Calculated properties

DFT-PBE gives LaGe2 (P6/mmm) a formation energy of -0.7 eV/atom. DFT (r2SCAN) predicts that Ga₁₂PdLu₄ (Im-3m, cubic) has a formation energy of -0.6 eV/atom. DFT (r2SCAN) predicts that MgLiH₄ (P4/mmm, tetragonal) has a formation energy of 0.0 eV/atom. DFT (r2SCAN) predicts that sodium tetrafluoroaurate (I4/mcm, tetragonal) has a formation energy of -1.9 eV/atom. DFT-PBEsol predicts that Ga₂Ir₃Sr (P6/mmm, hexagonal) has a formation energy of -0.5 eV/atom. hybrid DFT (HSE06) predicts that GeBPO₆ (P1, triclinic) has a formation energy of -2.1 eV/atom. DFT (r2SCAN) predicts that Bi₂Hg₂Ba (P-3m1, trigonal) has a formation energy of -0.4 eV/atom. DFT (r2SCAN) gives ordered HfSb₀.₅As₀.₅ (P-4m2, tetragonal) a formation energy of -0.2 eV/atom. DFT (r2SCAN) predicts that ThCuKSe₃ (Cmcm, orthorhombic) has a formation energy of -1.5 eV/atom. DFT-PBE gives Mo₅B₂P (I4/mcm, tetragonal) a formation energy of -0.4 eV/atom. DFT (r2SCAN) predicts that calcium titanate (P4mm, tetragonal) has a formation energy of -3.4 eV/atom. In the lab, CaTiO3 (Pnma) shows a formation enthalpy of -3.442 eV/atom (298 K, Kubaschewski's thermochemical tables). r2SCAN+U+rVV10 predicts that CrMnCl₄ (Fdd2, orthorhombic) has a formation energy of -1.5 eV/atom. r2SCAN+D4 gives Bi₃LaO₄Te₂ (P-1, triclinic) a formation energy of -1.6 eV/atom. r2SCAN+rVV10 gives Co₂K₂O₅ (C2/m, monoclinic) a formation energy of -1.4 eV/atom. r2SCAN+rVV10 gives HgNd₂O₄ (C2/m, monoclinic) a formation energy of -2.8 eV/atom. DFT (r2SCAN) gives V₂LaCaO₆ (Imm2, orthorhombic) a formation energy of -3.2 eV/atom.